trigonal LaYCu₂Ni₂ (P3̄m1)
functional: HSE
density of states within about 0.2 eV of the Fermi level: 0.436 states/eV per atom

Hf3TiCu6 (Amm2), on the lattice of Hf3TiPt6
functional: r²SCAN
mean distance to the nearest neighbour: 2.762 Å
mean distance from the Cu site to its 10 nearest neighbours: 2.834 Å

trigonal BaPb₂Te₃ (P3̄m1), biaxial ε_∥ = -1%, (0001) plane
functional: rMS-RPBEl
volume: 37.8 Å³ per atom

monoclinic Hf₂TiSiO₈ (P2/m)
functional: GGA-PBEsol
hole mass (harmonic mean over directions): 1.847 m_e

Na4K2I5Cl (C2/m), +2.4% shear strain between [010] and [001]
functional: DSH
remark: doubtful: the differences between the cells may be largely numerical noise or rounding
computed band gap: 5.89 eV

orthorhombic K₂SI₃Br₃ (Fmm2), biaxial ε_∥ = +0.8%, (001) plane
functional: GGA-PBEsol
energy relative to the unstrained cell: 0.202 meV/atom
mean in-plane stress, positive in tension: 0.132 GPa

WGaI6 (F-43m)
functional: WC
density of states within about 0.2 eV of the Fermi level: 0.778 states/eV per atom

AgIn5 (I4/mcm), at 2 GPa
functional: HSE
density of states within about 0.4 eV of the Fermi level: 0.312 states/eV per atom

monoclinic In₅AlP₆ (Pm), biaxial ε_∥ = +0.75%, (010) plane
functional: GGA-PBEsol
mean electron effective mass: 0.07 electron masses

tetragonal ordered In₀.₂Ga₀.₄Al₀.₄P (I4̄m2)
functional: GGA-PBEsol
lattice constant a: 3.914 Å
lattice constant c: 27.73 Å
density: 3.621 g/cm³
mean distance to the nearest neighbour: 2.383 Å
shortest distance from Al to its first shell of neighbours: 2.374 Å
longest distance from Al to its first shell of neighbours: 2.377 Å

rhombohedral Pt₃AuBi₈ (R3̄)
functional: PET-MAD-S 1.6 (machine-learned potential)
volume: 26.4 Å³ per atom

monoclinic C₂₈H₁₈N₂O₂ (P2₁/c), at 3 GPa
functional: HSE06+D3(BJ)
computed band gap: 0.77 eV
measured: C28H18N2O2 (P21/c): optical gap = 1.7 eV (film, UV-vis absorption edge)

trigonal Li₂ReBr₆ (P3̄1m)
functional: r2SCAN+rVV10
remark: not the ground state
volume: 25.6 Å³ per atom

monoclinic Ni₄CuAgIn₆ (P2/m), +2.4% strain along [100], no Poisson relaxation
functional: PET-MAD-S 1.6 (machine-learned potential)
energy relative to the unstrained cell: 5.086 meV/atom
uniaxial stress, positive in tension: 3.617 GPa

tetragonal CaPt₂ZnGe (P4/nmm), constrained to the CaPt₂ZnSi lattice
functional: r²SCAN
density of states within about 0.2 eV of the Fermi level: 0.446 states/eV per atom
elastic constant C11: 148.5 GPa
elastic constant C12: 91.70 GPa
elastic constant C13: 143.4 GPa
elastic constant C33: 202.2 GPa
elastic constant C44: 37.31 GPa

rhombohedral MoCo₅Al₂ (R3̄m)
functional: HISS
remark: doubtful: the run may have ended in a false, metastable or unconverged electronic or spin state
volume: 13.3 Å³ per atom

Mg2Ga2S2Se3 (P-3m1)
functional: r2SCAN+D3(BJ)
hole mass (harmonic mean over directions): 0.566 m_e
shear modulus (Hill average): 22.51 GPa
Young's modulus (Hill average): 56.43 GPa
elastic constant C11: 104.4 GPa
elastic constant C12: 40.15 GPa

rhombohedral ordered SbScSe₁.₅Te₁.₅ (R3m), -1.5% (0001) biaxial strain, out-of-plane dimension fixed
functional: HSE06+D3
computed smallest direct gap: 0.998 eV
energy relative to the unstrained cell: 4.642 meV/atom
mean in-plane stress, positive in tension: -1.778 GPa

Li2MoF6 (P312), -1.5% biaxial strain in the (0001) plane, other dimensions held
functional: HSE
computed band gap: 2.17 eV

L12 TiPd₃, biaxial ε_∥ = -2.4%, (111) plane
functional: GGA-PBEsol
volume: 14.0 Å³ per atom
measured: unstrained TiPd3 (Pm-3m): volume = 13.94 Å³/atom (diffraction)

Co3Rh5 (P4/mmm)
functional: GGA-PBEsol
volume: 12.4 Å³ per atom

C26H18N4Ni (Cmc21), at 3 GPa
functional: rVV10
volume: 8.1 Å³ per atom
measured: C26H18N4Ni (Cmc21) at ambient pressure: volume = 9.38 Å³/atom (150 K, diffraction)

monoclinic AlBNP (C2/m), at 10 GPa
functional: rev-vdW-DF2
hole mass (harmonic mean over directions): 0.551 m_e

α-Y₂Si₂O₇, -0.5% strain applied along the [001] axis
functional: GGA-PBEsol
remark: without LO-TO splitting
highest zone-center phonon frequency: 1018 cm⁻¹

monoclinic AgHgInTe₃ (Cm), ordering with Cm symmetry, 57% of pairs unlike
functional: GGA-PBEsol
energy relative to the Cm order with 71% unlike pairs: 11.51 meV/atom

tetragonal AgCu₃Sn₃ (I4mm)
functional: r²SCAN
density of states within about 0.2 eV of the Fermi level: 0.362 states/eV per atom

CoGeF4 (C2/c), at 3 GPa
functional: BEEF-vdW
largest spin moment on one atom: 2.685 μB

trigonal TiWS₂Se₂ (P3̄m1)
functional: r2SCAN+rVV10
bulk modulus: 47 GPa

rhombohedral Pb₃CdS₂Se₂ (R3m), -2.25% (112̄0) biaxial strain, out-of-plane dimension fixed
functional: r2SCAN+rVV10
hole mass (harmonic mean over directions): 0.289 m_e

tetragonal Ru₂Al₃ (I4/mmm)
functional: HSE
density of states within about 0.2 eV of the Fermi level: 0.183 states/eV per atom

orthorhombic ordered In₀.₅Ga₀.₅As (Cmmm)
functional: GGA-PBEsol
density of states within about 0.2 eV of the Fermi level: 0.489 states/eV per atom

hexagonal Ba₆AlSnSb (P6̄)
functional: GGA-PBEsol
volume: 41.0 Å³ per atom